Calculated properties

According to LC-ωPBE, NaPSe2 in R-3m, no. 166 (on the lattice of NaAsSe2) has a computed electronic band gap of 4.8 eV.
According to DFT (LDA), Sr3BrCl5 in Amm2 (on the lattice of Ba3BrCl5) has a computed electronic band gap of 4.2 eV.
According to v2-sregTM, NbW4Mo in C2/m, no. 12 has a computed electronic band gap of 0.0 eV.
At the LDA (VWN) level, NiAg5 in Cmmm, no. 65 (-0.75% biaxial strain in the (001) plane) shows a computed electronic band gap of 0.0 eV.
At the DD-r2SCANH level, Mg2CdS3 in Cc, no. 9 shows a computed electronic band gap of 4.5 eV.
At the hybrid DFT (HSE06) level, Zr2VAuN in P4/mmm, no. 123 shows a computed electronic band gap of 0.0 eV.
According to DSH, ordered Pb2CdSe2.5Te0.5 in P-3m1, no. 164 (-0.75% biaxial strain in the (0001) plane) has a computed electronic band gap of 0.6 eV.
According to hybrid DFT (HSE06), ordered In0.2Al0.8N in R-3m, no. 166 (at 12 GPa) has a computed electronic band gap of 4.6 eV. In the lab, In0.2Al0.8N (alloy, P63mc) shows a band gap of 4.44 eV (film, in the basal plane, 300 K, spectroscopic ellipsometry).